First-principles data

compound	symmetry	system	observed	method	result
rhombohedral AgIn2	R3m, No. 160	-0.75% strain applied along the [11-20] axis	-	GGA-PBE	cell length a 3.465 Å; c lattice constant 20.81 Å; volumetric mass density 7.826 g/cm^3; average nearest-neighbor distance 2.959 Å; min. In–1NN distance 2.955 Å; first-shell In bond distance (max.) 3.465 Å
Au3In	Pmmn	+2.4% uniaxial strain along [100]	Au3In (Pmmn): a = 4.746, b = 5.864, c = 5.168 Å (diffraction, on the paper's own axes)	GGA-PBEsol	cell length a 4.819 Å; b 5.809 Å; c lattice constant 5.128 Å; volumetric mass density 16.32 g/cm^3; average nearest-neighbor distance 2.897 Å; min. In–1NN distance 2.905 Å
tetragonal ordered Ta0.5Nb0.5Ga3	P4/mmm, No. 123	+3% (001) biaxial strain	-	r²SCAN	cell length a 3.903 Å; c lattice constant 8.578 Å; volumetric mass density 8.796 g/cm^3; average nearest-neighbor distance 2.760 Å; min. Ta–1NN distance 2.760 Å; first-shell Ta bond distance (max.) 2.895 Å
orthorhombic Sr2SnS4	Ama2, No. 40	-2.4% (010) biaxial strain	Sr2SnS4 (Ama2): a = 9.977, b = 10.311, c = 7.243 Å (powder X-ray diffraction, on the paper's own axes); unstrained Sr2SnS4 (orthorhombic): density = 3.76 g/cm³ (calculated from X-ray cell)	GGA-PBEsol	cell length a 9.708 Å; b 10.47 Å; c lattice constant 7.036 Å; volumetric mass density 3.923 g/cm^3; average nearest-neighbor distance 2.521 Å; min. S–1NN distance 2.385 Å
rhombohedral AuAg2CuIn	R3m, No. 160	P = 4 GPa	-	r²SCAN	cell length a 2.963 Å; c lattice constant 33.29 Å; volumetric mass density 11.63 g/cm^3; average nearest-neighbor distance 2.745 Å; min. In–1NN distance 2.717 Å; first-shell In bond distance (max.) 2.963 Å
iron aluminate spinel	-	-	a = 8.156 Å (spinel), density = 4.265 g/cm³ (hercynite, spinel, 298 K, X-ray diffraction)	GGA-PBE	cell length a 8.208 Å; volumetric mass density 4.176 g/cm^3; average nearest-neighbor distance 1.944 Å
GeSi9	R3m	-	-	r²SCAN	cell length a 3.861 Å; c lattice constant 47.28 Å; volumetric mass density 2.655 g/cm^3; average nearest-neighbor distance 2.357 Å
cubic SrEu3O4	Pm-3m, No. 221	-	-	GGA-PBE	cell length a 5.097 Å; volumetric mass density 7.617 g/cm^3; average nearest-neighbor distance 2.549 Å
orthorhombic InGa2P3	Imm2, No. 44	P = 1 GPa	-	GGA-PBEsol	cell length a 3.923 Å; b 11.79 Å; c lattice constant 5.572 Å; volumetric mass density 4.475 g/cm^3; average nearest-neighbor distance 2.372 Å; mean distance between the phosphorus site and the 4 closest atoms 2.410 Å
Ga7Te10	R32	-	a = 14.323, c = 17.855 Å (diffraction)	r²SCAN	cell length a 14.58 Å; c lattice constant 18.03 Å; volumetric mass density 5.294 g/cm^3; average nearest-neighbor distance 2.606 Å; min. Te–1NN distance 2.562 Å; first-shell Te bond distance (max.) 2.686 Å
rhombohedral AgAlPt3O8	R3m, No. 160	-	-	GGA-PBEsol	cell length a 6.106 Å; c lattice constant 14.15 Å; volumetric mass density 9.246 g/cm^3; average nearest-neighbor distance 1.998 Å; min. Al–1NN distance 1.948 Å; first-shell Al bond distance (max.) 2.160 Å
ZrSeTe	P3m1	at 2 GPa	-	PBE+D3(BJ)	cell length a 3.738 Å; c lattice constant 6.179 Å; volumetric mass density 6.613 g/cm^3; average nearest-neighbor distance 2.730 Å; mean distance between the zirconium site and the 6 closest atoms 2.767 Å
forsterite (magnesium orthosilicate)	Pnma, No. 62	-1.6% strain applied along the [100] axis	Mg2SiO4 (Pnma): a = 10.208, b = 5.985, c = 4.753 Å (295 K, diffraction, on the paper's own axes); unstrained Mg2SiO4 (forsterite, Pnma): density = 3.2 g/cm³	r²SCAN	cell length a 9.998 Å; b 5.987 Å; c lattice constant 4.759 Å; volumetric mass density 3.280 g/cm^3; average nearest-neighbor distance 1.751 Å; min. Si–1NN distance 1.617 Å
monoclinic Ga5AlN6	Cm, No. 8	-	-	GGA-PBE	cell length a 11.80 Å; b 3.203 Å; c lattice constant 7.611 Å; volumetric mass density 5.496 g/cm^3; average nearest-neighbor distance 1.945 Å; ∠(a, c) of the conventional cell 105.2 °
rhombohedral Al5N2PAs2	R3m, No. 160	-2.4% strain applied along the [0001] axis	-	GGA-PBE	cell length a 3.665 Å; c lattice constant 44.35 Å; volumetric mass density 3.319 g/cm^3; average nearest-neighbor distance 2.129 Å; min. As–1NN distance 2.344 Å; first-shell As bond distance (max.) 2.414 Å
tetragonal HfNbN2	P4/mmm, No. 123	-	-	GGA-PBEsol	cell length a 3.135 Å; c lattice constant 4.440 Å; volumetric mass density 11.39 g/cm^3; average nearest-neighbor distance 2.217 Å
orthorhombic aluminum tantalate	Cmmm, No. 65	-	AlTaO4 (alumotantite, Pbcn): density = 7.47 g/cm³	GGA-PBE	cell length a 6.440 Å; b 6.589 Å; c lattice constant 3.004 Å; volumetric mass density 7.084 g/cm^3; average nearest-neighbor distance 1.961 Å; min. Ta–1NN distance 1.987 Å
rhombohedral B5P3As2	R3m, No. 160	+1.5% strain applied along the [0001] axis	-	GGA-PBEsol	cell length a 3.266 Å; c lattice constant 40.66 Å; volumetric mass density 3.937 g/cm^3; average nearest-neighbor distance 1.986 Å; min. P–1NN distance 1.963 Å; first-shell P bond distance (max.) 1.996 Å
trigonal MoSiC2	P3m1, No. 156	-	-	r²SCAN	cell length a 3.112 Å; c lattice constant 5.543 Å; volumetric mass density 5.290 g/cm^3; average nearest-neighbor distance 1.930 Å; min. Mo–1NN distance 2.022 Å; first-shell Mo bond distance (max.) 2.118 Å
tetragonal NaCuSe	P4/nmm, No. 129	-1% strain applied along the [110] axis	unstrained NaCuSe (P4/nmm): a = 4.1, c = 6.82 Å (diffraction)	GGA-PBEsol	cell length a 4.017 Å; c lattice constant 6.830 Å; volumetric mass density 4.988 g/cm^3; average nearest-neighbor distance 2.651 Å; min. Cu–1NN distance 2.511 Å; first-shell Cu bond distance (max.) 2.511 Å
CsCdBr3	P63/mmc	-	a = 7.681, c = 6.726 Å, density = 4.77 g/cm³ (hexagonal)	GGA-PBEsol	cell length a 7.619 Å; c lattice constant 6.705 Å; volumetric mass density 4.779 g/cm^3; average nearest-neighbor distance 2.977 Å; min. Br–1NN distance 2.769 Å; first-shell Br bond distance (max.) 2.769 Å
rhombohedral Hf4WSi5	R-3m, No. 166	P = 3 GPa	-	GGA-PBEsol	cell length a 3.677 Å; c lattice constant 44.95 Å; volumetric mass density 9.824 g/cm^3; average nearest-neighbor distance 2.584 Å; min. W–1NN distance 2.481 Å; first-shell W bond distance (max.) 2.481 Å
4H-zinc sulphide	-	-	a = 3.82, c = 12.48 Å (4H); ZnS (phase not stated): density = 4.088 g/cm³ (single crystal, 300 K)	GGA-PBE	cell length a 3.850 Å; c lattice constant 12.60 Å; volumetric mass density 4.001 g/cm^3; average nearest-neighbor distance 2.359 Å
hexagonal YPdAl	P-62m	-1% biaxial strain in the (11-20) plane	unstrained YPdAl (P-62m): a = 7.22, c = 3.943 Å (300 K, X-ray powder diffraction)	GGA-PBE	cell length a 7.140 Å; c lattice constant 4.020 Å; volumetric mass density 6.173 g/cm^3; average nearest-neighbor distance 2.769 Å; min. Y–1NN distance 2.933 Å; first-shell Y bond distance (max.) 3.292 Å